Calculated properties

[r²SCAN] CoOPdSe (R3m, rhombohedral) (remark: doubtful: it includes the strain energy of another functional's geometry): formation energy per atom = -0.43 eV atom⁻¹
[PBE0@PBE] SSeSr (Cc, monoclinic), on the lattice of BaSeS: computed band gap = 2.51 eV
[LAK] ordered K0.5Na0.5ZnF3 (Fm-3m, cubic), +3% uniaxial strain along [001] (remark: doubtful): hole effective mass (harmonic mean over directions) = 1.149 m0
[PET-MAD-S 1.6 (machine-learned potential)] CGeInNb (R3m, rhombohedral) (remark: doubtful: it relaxed to a cell whose proportions differ from the given one's by over 8%): formation energy per atom = 0.35 eV atom⁻¹
[HSE06] ordered In0.5Al0.5P0.5Sb0.5 (P3m1, trigonal), on the lattice of InGaPSb: computed band gap = 0.00 eV
[MACE-MPA-0 (machine-learned potential)] Ca2TiReO6 (Fm-3m): atomic volume = 12.1 Å3/atom
[GGA-PBE] MgO (F-43m): atomic volume = 12.5 Å3/atom [experiment: MgO (Fm-3m): volume = 9.34 Å³/atom (296 K, diffraction)]
[GGA-PBE] ordered W0.5Mo0.5S0.5Te1.5 (P3m1, trigonal), +2% biaxial strain in the (0001) plane, other dimensions held: computed band gap = 0.00 eV
[PET-OMAD-S (machine-learned potential)] ordered Ta0.5Nb0.5B (Amm2, orthorhombic), +0.75% shear strain between [001] and [100]: energy difference ΔE with respect to the unstrained lattice = 0.345 meV atom⁻¹, tangential stress = 1.296 GPa
[PET-OMat-S (machine-learned potential)] La2InAl2Sb (Imm2), -3% biaxial strain in the (001) plane: energy difference ΔE with respect to the unstrained lattice = 13.24 meV atom⁻¹, mean in-plane stress (negative in compression) = -2.736 GPa
[rev-vdW-DF2] ReS2Se2Ti (P3m1, trigonal): density of electronic states g(E) within roughly 0.2 eV on either side of the Fermi level = 0.784 states/eV per atom, spin polarization around the Fermi energy = 44.35 %, max. atomic spin moment ms = 0.584 μB
[PBE+D3(BJ)] VTaSe4 (P-6m2): lattice parameter a = 3.367 angstrom, lattice constant c = 12.46 angstrom, density = 7.436 g cm⁻³, average distance from each atom to its closest neighbor = 2.542 angstrom, distance from vanadium to the closest atom in its first coordination shell = 2.500 angstrom, distance from V to its farthest first-shell neighbor = 2.500 angstrom
[rigid-ion Morse (force field)] O6SnSr2Ti (I4/m, tetragonal), at 6 GPa: atomic volume = 12.3 Å3/atom
[LDA] Hf2Se6Ti (P-3m1, trigonal) (remark: doubtful: it includes the strain energy of another functional's geometry): formation energy per atom = -1.24 eV atom⁻¹
[GLLB-SC] In2O3 (indium sesquioxide) (Fdd2, orthorhombic) (remark: doubtful): hole effective mass (harmonic mean over directions) = 1.433 m0
[revPBE+D3(BJ)] Na3SbS3 (R3c): computed Eg^dir = 2.696 eV
[PET-MAD-S 1.6+D3(BJ) (machine-learned potential)] GeN4Si2 (Cc, monoclinic), -2.4% uniaxial strain along [010]: energy difference ΔE with respect to the unstrained lattice = 6.759 meV atom⁻¹, uniaxial normal stress (compression negative) = -8.865 GPa
[GGA-PBEsol] As2LiO7Sc (C2, monoclinic): computed band gap = 3.46 eV
[GGA-PBE] scheelite-type rubidium perrhenate (remark: doubtful): hole effective mass (harmonic mean over directions) = 7.668 m0
[GGA-PBEsol] Cd2Mg5O7 (R-3m, rhombohedral): atomic volume = 10.4 Å3/atom
[PET-OMAD-S (machine-learned potential)] CaC2-type strontium acetylide, -1.5% uniaxial strain along [110] (remark: without LO-TO splitting): maximum zone-center phonon frequency (no LO-TO splitting) = 1856 1/cm [experiment: unstrained SrC2 (I4/mmm): highest zone-centre phonon = 1850 cm⁻¹ (powder)]
[LDA] AsSbSeTe2 (R3m, rhombohedral) (remark: without LO-TO splitting): maximum zone-center phonon frequency (no LO-TO splitting) = 202 1/cm
[GGA-PBEsol] NiSi2 (nickel disilicide) (Fm-3m, cubic): lowest optical phonon frequency at Γ (imaginary shown as negative) = 310.4 1/cm
[BKS (force field)] SiO2 (silicon(IV) oxide) (I41/amd, tetragonal), -2.4% uniaxial strain along [100]: lowest optical phonon frequency at Γ (imaginary shown as negative) = 385.9 1/cm